Simulation summary

Task: estimate the AM05 result for Bi₂Ba₃TeO₉ [P3̄c1].
Answer: cell volume per atom 16.4 Å3/atom
Measurements on Bi2Ba3TeO9 (P-3c1) find a volume of 16.41 Å³/atom (diffraction).

Q: What does DFT-r2SCAN give for SbO2 [Pna21]?
A: The cell volume per atom is 13.0 Å3/atom.
As measured, it has a volume of 12.83 Å³/atom (diffraction).

Task: estimate the DFT-PBEsol result for tetragonal dimanganese antimonide [P4/nmm].
Answer: cell volume per atom 15.4 Å3/atom
Experiment gives it a volume of 18.17 Å³/atom (diffraction).

Q: What does optB86b-vdW give for EuK₂GeSe₅ [P2₁/c]?
A: The cell volume per atom is 28.5 Å3/atom.
Experiment gives it a volume of 29.22 Å³/atom (167 K, diffraction).